Formula & Space group & Case & Method & Remark & Result & lab value \\
\hline
Sn$_4$S$_3$Se$_4$Te & #6 & neutral sulfur-on-tin antisite defect (next to 4 S and 2 Se), 24-atom supercell, referenced to the pure elements & HSE06+D3(BJ) & doubtful: it includes the strain energy of another functional's geometry & defect formation energy 2.79 eV & - \\
Ti$_2$V$_3$Si$_4$ & #14 & (100) surface plane, film thickness 12.1 Å & HISS & - & theoretical band gap 0.00 eV & - \\
Y5Au4Al & P4/mmm & (101) surface, 3.5 Å film & HSE06 hybrid DFT & - & electronic density of states near the Fermi level (within about 0.2 eV) 1.050 states/eV per atom & - \\
AuAl8 & I4/mmm & (001) surface, 8.0 Å film & MGGAC & - & electronic density of states near the Fermi level (within about 0.2 eV) 0.415 states/eV per atom & - \\
TiPdNiGa & #216 & - & r2SCAN meta-GGA & - & formation energy per atom -0.58 eV/atom & - \\
CuInS$_2$ & - & thin film exposing the (010) face, ca. 8 Å thick, in the ordered crystal's own setting, outermost S sites occupied by Se & HSE06 hybrid DFT & - & ionisation energy 5.88 eV & - \\
Mo$_2$Ga$_2$C & #194 & - & HSE06 hybrid DFT & - & bulk modulus B 177 GPa & bulk modulus 139 GPa (synchrotron X-ray diffraction in a diamond anvil cell) \\
Pt$_5$Ni$_4$ & #12 & (100) surface plane, film thickness 8.0 Å & DFT (PBEsol) & - & surface energy γ 2.29 J/m² & - \\
Ba2Sr2Au4As3P & C2 & - & DFT (PBEsol) & doubtful: it relaxed to a cell whose proportions differ from the given one's by over 8% & mean atomic volume 25.2 A^3/atom & - \\
Y$_{21}$Se$_{12}$Cl$_2$ & #147 & two widely spaced dopants & mBEEF & - & electronic density of states near the Fermi level (within about 0.4 eV) 0.661 states/eV per atom & - \\
Hf$_2$Ta$_2$SSe$_7$ & #156 & neutral selenium vacancy (site 4 of 7), 36-atom supercell, referenced to the pure elements & r2SCAN meta-GGA & doubtful: it includes the strain energy of another functional's geometry & defect formation energy 3.77 eV & - \\
ordered HgS$_{0.4}$Te$_{0.6}$ & #119 & (100) surface plane, film thickness 6.7 Å & rMS-RPBEl & doubtful: the cell's symmetry or starting geometry may have kept it from a lower structure & ionisation energy 4.79 eV & - \\
Mg2SnSiN4 & P2221 & neutral Sn vacancy, 32-atom cell & HSE06 hybrid DFT & - & theoretical HOMO-LUMO energy gap ΔE$_{HL}$ 1.573 eV; highest spin magnetic moment among all atomic sites 0.749 μB & - \\
Ru$_2$CoAl$_3$ & #164 & nickel substituting for ruthenium, substitution level 1/12 & DFT-LDA & - & electronic density of states near the Fermi level (within about 0.4 eV) 0.700 states/eV per atom & - \\
orthorhombic Co2CuSrF8 & Cmmm, No. 65 & - & HSE06 hybrid DFT & - & theoretical band gap 2.84 eV & - \\
LaScSe2 & - & (11-20) film, about 12 Å thick (on the ordered crystal's own axes), with Lu for the outermost La & MGGAC & - & electronic density of states near the Fermi level (within about 0.2 eV) 0.505 states/eV per atom & - \\
Zr$_3$Ir$_2$PdAl$_3$ & #189 & (10-10) surface plane, film thickness 12.3 Å & DFT (PBEsol) & - & work function 4.03 eV & - \\
TaMo$_6$ & #166 & (0001) surface plane, film thickness 12.7 Å & vdW-DF2 & - & electronic density of states near the Fermi level (within about 0.2 eV) 0.957 states/eV per atom & - \\
RuBiSb & #14 & (110) surface plane, film thickness 8.7 Å & r2SCAN meta-GGA & - & work function 4.44 eV & - \\
BaCuZn$_2$ & #166 & (11-20) surface plane, film thickness 8.5 Å & PET-OMAD-S (machine-learned potential) & - & surface energy γ 0.72 J/m² & - \\
Sc2S3 & Fddd & Ti substituting for Sc (site 1 of 2), 1 in 16 & DD-r2SCANH & - & total spin magnetic moment of the cell 1 μB; highest spin magnetic moment among all atomic sites 0.811 μB & - \\
Zr$_2$PtGe & #11 & (010) surface plane, film thickness 5.9 Å & HSE06 hybrid DFT & - & work function 3.58 eV & - \\
Ca$_2$AgIn$_8$ & #123 & neutral interstitial indium, simulation box of 44 atoms & r2SCAN meta-GGA & - & electronic density of states near the Fermi level (within about 0.4 eV) 0.384 states/eV per atom & - \\
BaIn4Bi2 & P42/mnm & - & DFT (PBEsol) & - & formation energy per atom -0.26 eV/atom & - \\
ordered Ta$_{0.25}$Nb$_{0.75}$Ni$_3$ & #71 & - & r2SCAN meta-GGA & - & formation energy per atom -0.30 eV/atom & - \\
Ta2NbW4 & Cm & neutral Nb-on-Ta antisite (14-fold site), 28-atom cell, from the pure elements & DFT (PBEsol) & - & defect formation energy 0.02 eV & - \\
Pt7Sn3 & C2/m & (110) surface, 7.6 Å film & DFT (PBEsol) & - & ⟨d$_{NN}$⟩ 2.661 Å; slab thickness d between the centres of the outermost atoms 6.514 Å; minimum interatomic distance 2.625 Å & - \\
BaPbF$_6$ & #148 & - & DFT (PBEsol) & - & mean atomic volume 15.0 A^3/atom & BaPbF6 (R-3m): volume 15.08 Å³/atom (diffraction) \\
AuCuF6 & P21/c & - & DFT (PBEsol) & without LO-TO splitting & highest optical phonon frequency at Γ 548 1/cm & - \\
MgMnSi & P4/nmm & (100) surface, 3.8 Å film & HSEsol & doubtful: the result may owe much to the strain of another method's geometry & magnetization M 1.26 μB/atom & - \\
PtNiCu$_2$Al$_6$ & #156 & - & HSE06 hybrid DFT & - & electronic density of states near the Fermi level (within about 0.4 eV) 0.160 states/eV per atom & - \\
CoPt$_2$Cu & #139 & - & DFT (PBEsol) & - & elastic stiffness constant C$_{12}$ 206.0 GPa; elastic stiffness constant C$_{13}$ 195.2 GPa; elastic stiffness constant C$_{33}$ 299.0 GPa; elastic stiffness constant C$_{44}$ 120.3 GPa; highest spin magnetic moment among all atomic sites 1.905 μB; ν$_{VRH}$ 0.326 & - \\